Simulation summary

At the PBE level, TiW in #65 (+3.6% shear, axes [010] and [100]) (remark: without LO-TO splitting) shows a highest zone-center phonon of 229 cm-1.

At the SevenNet-0 (machine-learned potential) level, MgFeGe in #189 (remark: without LO-TO splitting) shows a highest zone-center phonon of 258 cm-1.

According to PET-OMat-S (machine-learned potential), ScInN2 in P3m1 (remark: without LO-TO splitting) has a highest zone-center phonon of 557 cm-1.

At the PET-OMat-S (machine-learned potential) level, MoFeIn in #107 (remark: without LO-TO splitting) shows a highest zone-center phonon of 254 cm-1.

According to SevenNet-l3i5+D3(BJ) (machine-learned potential), Cu2AlGaO4 in #164 (remark: without LO-TO splitting) has a highest zone-center phonon of 783 cm-1.

According to SevenNet-l3i5 (machine-learned potential), In2PSb in P3m1 (+1.5% uniaxial strain along [0001]) (remark: without LO-TO splitting) has a highest zone-center phonon of 297 cm-1.

At the PBE+D3(BJ) level, In3AlO6 in R3 (remark: without LO-TO splitting) shows a highest zone-center phonon of 619 cm-1.

According to PBE, CaZrO3 in P3m1 (remark: without LO-TO splitting) has a highest zone-center phonon of 604 cm-1.

At the PBEsol level, rock-salt YN in Fm-3m (remark: without LO-TO splitting) shows a highest zone-center phonon of 186 cm-1.

At the PBEsol level, Al2NbRu3 in #123 (remark: without LO-TO splitting) shows a highest zone-center phonon of 373 cm-1.

At the GFN1-xTB (tight binding) level, SiGe in I-4m2 (+3% uniaxial strain along [110], other dimensions held) (remark: without LO-TO splitting) shows a highest zone-center phonon of 408 cm-1. Measurements on Si0.5Ge0.5 (diamond-type random alloy, Fd-3m) find a highest zone-centre phonon of 490 cm⁻¹ (film, 300 K, Raman scattering).

According to PET-OMAD-S+D3(BJ) (machine-learned potential), ordered InP0.25As0.75 in #35 (remark: without LO-TO splitting) has a highest zone-center phonon of 325 cm-1.

At the PET-OMat-S+D3(BJ) (machine-learned potential) level, ordered AlSe0.5S0.5 in #187 (remark: without LO-TO splitting) shows a highest zone-center phonon of 470 cm-1.

According to SevenNet-l3i5 (machine-learned potential), Cu2CdSnO4 in P-3m1 (remark: without LO-TO splitting) has a highest zone-center phonon of 710 cm-1.

According to PET-MAD-S 1.6 (machine-learned potential), Li2PdAl in #216 (using the Li2AgAl cell parameters) (remark: without LO-TO splitting) has a highest zone-center phonon of 391 cm-1.

According to PET-OMat-S (machine-learned potential), CuCrS2 in R3m (+3% biaxial strain in the (0001) plane) (remark: without LO-TO splitting) has a highest zone-center phonon of 380 cm-1.